Task: estimate the LDA result for ordered Sb$_2$S$_{1.5}$Te$_{1.5}$ (Immm) (at 4 gigapascals).
Answer: unit-cell parameter a 3.635 angstrom, cell parameter along the b axis 5.820 angstrom, c lattice constant 22.70 angstrom, volumetric mass density 6.679 g/cc, mean nearest-neighbour distance 2.786 angstrom and minimum distance from Sb to its nearest neighbors 2.691 angstrom

Task: estimate the GGA-PBEsol result for YBi2O4Cl (P4/mmm) (+1.5% biaxial strain in the (110) plane).
Answer: unit-cell parameter a 3.864 angstrom, c lattice constant 8.962 angstrom, volumetric mass density 7.526 g/cc, mean nearest-neighbour distance 2.391 angstrom, minimum distance from Cl to its nearest neighbors 3.357 angstrom and maximum distance from Cl to its first-shell neighbors 3.864 angstrom
As measured, unstrained YBi2O4Cl (P4/mmm) has a = 3.849, c = 8.885 Å (diffraction).

Task: estimate the GGA-PBE result for Co6ErGe6 (P6/mmm).
Answer: unit-cell parameter a 5.090 angstrom and c lattice constant 7.834 angstrom

Q: What does GGA-PBE give for ordered Zr$_{0.25}$Ti$_{0.75}$O$_2$ (P$\bar{4}$m2) (ε_[001] = +3%, uniaxial)?
A: The unit-cell parameter a is 3.824 angstrom, the c lattice constant is 10.28 angstrom, the volumetric mass density is 4.007 g/cc, the mean nearest-neighbour distance is 1.977 angstrom, the minimum distance from Zr to its nearest neighbors is 2.023 angstrom and the maximum distance from Zr to its first-shell neighbors is 2.243 angstrom.

Q: What does GGA-PBEsol give for TiMo$_3$Al$_2$C$_2$ (titanium molybdenum aluminum carbide) (P3m1) (ε_[0001] = +2%, uniaxial)?
A: The unit-cell parameter a is 2.983 angstrom, the c lattice constant is 13.69 angstrom, the volumetric mass density is 6.511 g/cc, the mean nearest-neighbour distance is 2.267 angstrom, the minimum distance from Mo to its nearest neighbors is 2.100 angstrom and the maximum distance from Mo to its first-shell neighbors is 2.106 angstrom.

Task: estimate the r²SCAN result for intermetallic Pt$_2$Al$_3$ (P$\bar{3}$m1) (at 5 gigapascals).
Answer: unit-cell parameter a 4.169 angstrom, c lattice constant 5.144 angstrom, volumetric mass density 10.10 g/cc, mean nearest-neighbour distance 2.488 angstrom, minimum distance from Al to its nearest neighbors 2.471 angstrom and maximum distance from Al to its first-shell neighbors 3.017 angstrom
Experimentally, Pt2Al3 (Ni2Al3 type, P-3m1) at ambient pressure has a = 4.208, c = 5.172 Å. Experimentally, Pt2Al3 (phase not stated) at ambient pressure has a density of 9.862 g/cm³ (phase stable below 1794 K, X-ray).

Task: estimate the LDA result for MoV3O8 (Cm) (at 6 GPa).
Answer: unit-cell parameter a 11.69 angstrom, cell parameter along the b axis 3.741 angstrom, c lattice constant 6.148 angstrom, volumetric mass density 4.962 g/cc and mean nearest-neighbour distance 1.791 angstrom

Q: What does GGA-PBE give for TiMoSi4 (Amm2) (+3% biaxial strain in the (001) plane)?
A: The unit-cell parameter a is 3.671 angstrom, the cell parameter along the b axis is 3.590 angstrom, the c lattice constant is 13.21 angstrom, the volumetric mass density is 4.887 g/cc, the mean nearest-neighbour distance is 2.547 angstrom and the minimum distance from Mo to its nearest neighbors is 2.629 angstrom.

Task: estimate the GGA-PBE result for ordered In$_{1.25}$Ga$_{0.75}$O$_3$ (P1) ((001)-plane biaxial strain: +2%).
Answer: unit-cell parameter a 5.480 angstrom, cell parameter along the b axis 5.596 angstrom, c lattice constant 7.702 angstrom, volumetric mass density 6.858 g/cc, mean nearest-neighbour distance 2.054 angstrom and minimum distance from In to its nearest neighbors 2.149 angstrom

Task: estimate the PBE+D3(BJ) result for ZrSnTe$_4$ (zirconium tin telluride) (P3m1) ((0001)-plane biaxial strain: +0.8%).
Answer: unit-cell parameter a 4.035 angstrom, c lattice constant 13.01 angstrom, volumetric mass density 6.522 g/cc, mean nearest-neighbour distance 2.927 angstrom, minimum distance from Te to its nearest neighbors 2.912 angstrom and maximum distance from Te to its first-shell neighbors 2.949 angstrom

Q: What does GGA-PBE give for ordered NaCl$_{0.6}$I$_{0.4}$ (C2/m)?
A: The unit-cell parameter a is 14.10 angstrom, the cell parameter along the b axis is 4.284 angstrom, the c lattice constant is 10.55 angstrom, the volumetric mass density is 2.843 g/cc, the mean nearest-neighbour distance is 2.898 angstrom and the conventional unit cell angle β is 119.5 °.

Q: What does GGA-PBEsol give for Cu2ZnSnS4 (I-4) (-1.5% uniaxial strain along [001])?
A: The unit-cell parameter a is 5.408 angstrom, the c lattice constant is 10.60 angstrom, the volumetric mass density is 4.707 g/cc, the mean nearest-neighbour distance is 2.300 angstrom, the minimum distance from Cu to its nearest neighbors is 2.272 angstrom and the maximum distance from Cu to its first-shell neighbors is 2.274 angstrom.
When unstrained Cu2ZnSnS4 (kesterite, I-4) is measured, the density is 4.547 g/cm³ (powder, X-ray density, X-ray diffraction). When unstrained Cu2ZnSnS4 (tetragonal, I-4) is measured, a = 5.435 Å.

Task: estimate the GGA-PBEsol result for intermetallic Fe$_7$Co$_5$Ni$_2$ (P2/m) (ε_[001] = +1%, uniaxial).
Answer: unit-cell parameter a 6.167 angstrom, cell parameter along the b axis 2.767 angstrom, c lattice constant 9.176 angstrom, volumetric mass density 8.679 g/cc, mean nearest-neighbour distance 2.409 angstrom and minimum distance from Ni to its nearest neighbors 2.400 angstrom

Q: What does GGA-PBE give for ordered Ga$_{0.5}$Al$_{0.5}$N (P3m1)?
A: The unit-cell parameter a is 3.172 angstrom, the c lattice constant is 15.42 angstrom, the volumetric mass density is 4.624 g/cc and the mean nearest-neighbour distance is 1.924 angstrom.

Task: estimate the r²SCAN result for W3GeSi5 (Fmm2) (-2% uniaxial strain along [001]).
Answer: unit-cell parameter a 4.590 angstrom, cell parameter along the b axis 13.76 angstrom, c lattice constant 7.705 angstrom, volumetric mass density 10.43 g/cc, mean nearest-neighbour distance 2.553 angstrom and minimum distance from Si to its nearest neighbors 2.535 angstrom

Task: estimate the GGA-PBEsol result for BC$_2$N (P222$_1$) (ε_[001] = +1%, uniaxial).
Answer: unit-cell parameter a 3.576 angstrom, cell parameter along the b axis 3.628 angstrom, c lattice constant 3.623 angstrom, volumetric mass density 3.450 g/cc, mean nearest-neighbour distance 1.551 angstrom and minimum distance from B to its nearest neighbors 1.575 angstrom

Task: estimate the PBE+U result for ScAg$_2$FeF$_7$ (scandium silver iron fluoride) (Imma).
Answer: unit-cell parameter a 7.574 angstrom, cell parameter along the b axis 10.95 angstrom and c lattice constant 7.970 angstrom

Q: What does PBE+D3(BJ) give for InSb$_3$Te$_6$ (R3m)?
A: The unit-cell parameter a is 4.275 angstrom, the c lattice constant is 58.88 angstrom, the volumetric mass density is 6.657 g/cc and the mean nearest-neighbour distance is 3.010 angstrom.

Task: estimate the GGA-PBEsol result for intermetallic FeIr$_3$Sn$_4$ (R3) ((0001)-plane biaxial strain: +0.8%) (remark: not the ground state).
Answer: unit-cell parameter a 7.326 angstrom, c lattice constant 8.756 angstrom, volumetric mass density 13.55 g/cc, mean nearest-neighbour distance 2.663 angstrom, minimum distance from Ir to its nearest neighbors 2.665 angstrom and maximum distance from Ir to its first-shell neighbors 3.262 angstrom

Q: What does GGA-PBE give for orthorhombic perovskite barium plumbate ((001)-plane biaxial strain: +0.8%)?
A: The unit-cell parameter a is 6.181 angstrom, the cell parameter along the b axis is 8.747 angstrom, the c lattice constant is 6.183 angstrom, the volumetric mass density is 7.798 g/cc, the mean nearest-neighbour distance is 2.318 angstrom and the minimum distance from O to its nearest neighbors is 2.216 angstrom.
When BaPbO3 (Imma) is measured, a = 6.007, b = 8.476, c = 6.063 Å (diffraction, on the paper's own axes). When unstrained BaPbO3 (perovskite, Pm-3m) is measured, the density is 8.3 g/cm³.

Task: estimate the GGA-PBE result for EuRu$_2$GaAs (europium ruthenium gallium arsenide) (I4mm) ((001)-plane biaxial strain: +0.75%).
Answer: unit-cell parameter a 4.334 angstrom, c lattice constant 10.09 angstrom, volumetric mass density 8.740 g/cc, mean nearest-neighbour distance 2.615 angstrom, minimum distance from Ru to its nearest neighbors 2.425 angstrom and maximum distance from Ru to its first-shell neighbors 2.487 angstrom

Task: estimate the LDA result for ZrTa$_3$Si$_4$ (zirconium tantalum silicide) (Pmm2) (at 4 gigapascals).
Answer: unit-cell parameter a 3.387 angstrom, cell parameter along the b axis 7.769 angstrom, c lattice constant 4.724 angstrom, volumetric mass density 9.973 g/cc, mean nearest-neighbour distance 2.607 angstrom and minimum distance from Si to its nearest neighbors 2.589 angstrom

Q: What does rev-vdW-DF2 give for tolbachite (CuCl2) (C2/m)?
A: The unit-cell parameter a is 6.815 angstrom, the cell parameter along the b axis is 3.323 angstrom, the c lattice constant is 6.494 angstrom, the volumetric mass density is 3.470 g/cc, the mean nearest-neighbour distance is 2.288 angstrom and the conventional unit cell angle β is 119.0 °.
In the lab, it shows a = 6.904, b = 3.3, c = 6.824 Å (298 K, powder X-ray diffraction, on the paper's own axes) and a density of 3.386 g/cm³ (anhydrous).

Q: What does GGA-PBE give for LaYAl$_2$O$_6$ (lanthanum yttrium aluminum oxide) (R32)?
A: The unit-cell parameter a is 5.370 angstrom, the c lattice constant is 13.02 angstrom, the volumetric mass density is 5.790 g/cc and the mean nearest-neighbour distance is 2.005 angstrom.